{"compound": "K2Sc2B2TeO10", "space_group": "P21/c", "method": "G0W0 with spin-orbit coupling", "theoretical band gap [eV]": 6.02}
{"compound": "triclinic zinc beryllium tantalum nitride (Zn15BeTa8N24)", "space_group": "P1, no. 1", "method": "r²SCANh", "total magnetic moment per atom [μB per atom]": 0.00}
{"compound": "orthorhombic potassium pentachloronitrosylruthenate", "space_group": "Pnma, no. 62", "method": "r²SCAN+rVV10", "rigidity modulus [GPa]": 8, "Young's modulus [GPa]": 22}
{"compound": "Al2TeSe2", "space_group": "I41md", "method": "an optimally tuned hybrid (PBE-based, with a spin-orbit correction)", "theoretical difference between the minimum direct gap and the fundamental gap with the optimally tuned hybrid functional [eV]": 0.07}
{"compound": "monoclinic praseodymium terbium scandium silicide (Pr2Tb2ScSi4)", "space_group": "P21/c, no. 14", "method": "r2SCAN meta-GGA", "remark": "4f moments left out; the magnetic order is undecided", "largest site-resolved magnetic moment [μ_B]": 0.16, "magnetisation μ0M [T]": 0.05, "absolute value of the spin polarization at EF [%]": 28, "FM stabilisation energy against the most favourable competing order [meV per magnetic atom]": 0.4}
{"compound": "tetragonal Ce3GeO8", "space_group": "I-42m, no. 121", "system": "(112) surface", "method": "r2SCAN meta-GGA", "surface formation energy [J/m²]": 1.03}
{"compound": "monoclinic PtGeAs", "space_group": "P2/m, no. 10", "method": "r2SCAN meta-GGA", "ρ [g/cc]": 10.16, "decomposition energy (negative if stable) [meV/atom]": 53, "atomization energy per atom [eV/atom]": 4.56, "density of states at the Fermi level [per eV per atom]": 0.38}
{"compound": "Zn5In2Te8", "space_group": "I-4m2", "system": "carriers: electrons", "method": "HSE06 hybrid DFT", "me* (HSE06, lightest direction) [m_0]": 0.18, "largest principal electron effective mass (HSE06) [m_0]": 0.19, "assured HSE06 electron DOS effective mass [m_0]": 0.21, "electron Fermi-surface complexity factor calculated with the HSE06 hybrid functional": 1.2, "assured Nv*K* for electrons (HSE06)": 1.2, "HSE06 minimum direct CB1–CB2 splitting near the CBM [eV]": 0.02}
{"compound": "GeMoO4", "space_group": "C2/m", "method": "r²SCAN+U", "heat of formation [eV/atom]": -1.95}
{"compound": "cubic double perovskite Ba2YbTaO6", "method": "r²SCAN+rVV10", "heat of formation [eV/atom]": -3.46}
{"compound": "rhombohedral lead bismuth sulfide (PbBi2S4)", "space_group": "R-3m, no. 166", "system": "(0001) surface", "method": "r²SCAN+rVV10", "surface formation energy [J/m²]": 0.14}
{"compound": "monoclinic U(C2O4)2·2H2O", "space_group": "C2/c, no. 15", "system": "(011) surface", "method": "r²SCAN+rVV10", "surface formation energy [J/m²]": 0.52}
{"compound": "orthorhombic PdZnIn intermetallic", "space_group": "Cmcm, no. 63", "system": "(021) surface", "method": "r2SCAN meta-GGA", "vacuum work function [eV]": 4.34}
{"compound": "monoclinic strontium gallium phosphide (Sr3Ga2P4)", "space_group": "C2/c, no. 15", "system": "(100) surface", "method": "r2SCAN meta-GGA", "surface formation energy [J/m²]": 0.66}
{"compound": "trigonal Fe7Co2 intermetallic", "space_group": "P-3m1, no. 164", "system": "(01-13) surface", "method": "r2SCAN meta-GGA", "surface formation energy [J/m²]": 2.61}
{"compound": "Li4Pd3Ga", "space_group": "Immm", "method": "r2SCAN meta-GGA", "rigidity modulus [GPa]": 28, "Young's modulus [GPa]": 74}
{"compound": "MgGa2Se4", "space_group": "I-4", "method": "r2SCAN meta-GGA", "rigidity modulus [GPa]": 21, "Young's modulus [GPa]": 53}
{"compound": "monoclinic ordered Zr0.5Ti0.5Se2", "space_group": "P2/m, no. 10", "system": "(001) surface", "method": "r²SCAN+D4", "surface formation energy [J/m²]": 0.13}
{"compound": "cubic vanadium gallium carbide (V3Ga2C)", "space_group": "P4132, no. 213", "system": "H_{i}", "method": "r2SCAN meta-GGA", "binding energy of a single interstitial H atom [eV]": -0.69, "V(host + one H atom) − V(host) [Å^3]": 2.8, "net cell magnetic moment change ΔM for one added H atom [μ_B]": 0.00}
{"compound": "monoclinic sodium neodymium osmium oxide (NaNd2OsO6)", "space_group": "P21/c, no. 14", "method": "r²SCAN+rVV10", "remark": "4f moments left out", "total magnetic moment per atom [μB per atom]": 0.00}
{"compound": "Y2InGaGe", "space_group": "Pmc21", "system": "(021) surface", "method": "r2SCAN meta-GGA", "surface formation energy [J/m²]": 1.13}
{"compound": "tetragonal DyCu2Ga2 intermetallic", "space_group": "I4/mmm, no. 139", "method": "r2SCAN meta-GGA", "ρ [g/cc]": 8.49, "decomposition energy (negative if stable) [meV/atom]": 14, "density of states at the Fermi level [per eV per atom]": 0.46}
{"compound": "tetragonal Li2BeGeO4", "space_group": "I-4, no. 82", "system": "(121) surface", "method": "r2SCAN meta-GGA", "remark": "may be polar", "surface formation energy [J/m²]": 1.59}
{"compound": "roquesite (copper indium disulfide)", "measured": "formation enthalpy -222 kJ/mol (give or take 0.034, from 902 to 1,110 K, by Knudsen-cell mass spectrometry)", "method": "r2SCAN meta-GGA", "heat of formation [eV/atom]": -0.65}
{"compound": "C15 ScAl2", "space_group": "Fd-3m", "method": "r2SCAN meta-GGA", "bulk modulus B [GPa]": 95}
{"compound": "tetragonal Cu4SiP8", "space_group": "I41/a, no. 88", "method": "HSE06 hybrid DFT", "theoretical minimum direct band gap [eV]": 2.04}
{"compound": "cubic Mg32C15As", "space_group": "Im-3m, no. 229", "method": "r²SCANh", "average volume per atom [A^3/atom]": 13.7}
{"compound": "tetragonal Zr2Ag intermetallic", "space_group": "I4/mmm, no. 139", "method": "r²SCAN+rVV10", "heat of formation [eV/atom]": -0.10}
{"compound": "rock-salt YN", "space_group": "Fm-3m", "system": "neutral N vacancy", "method": "r2SCAN meta-GGA", "vacancy-induced Δμ_tot [μ_B]": 0.00}
{"compound": "monoclinic thallium vanadium oxide (TlV3O8)", "space_group": "P21/m, no. 11", "method": "r2SCAN meta-GGA", "total magnetic moment per atom [μB per atom]": 0.00}
{"compound": "Cu3AsS4", "space_group": "I-42m", "measured": "band gap 1.2 eV", "method": "HSE06 hybrid DFT", "theoretical minimum direct band gap [eV]": 0.87, "theoretical fundamental gap including spin–orbit effects [eV]": 0.72}
{"compound": "monoclinic potassium molybdenum fluoride (K2MoF5)", "space_group": "C2/c, no. 15", "method": "r²SCAN+U", "ρ [g/cc]": 3.18, "decomposition energy (negative if stable) [meV/atom]": -2}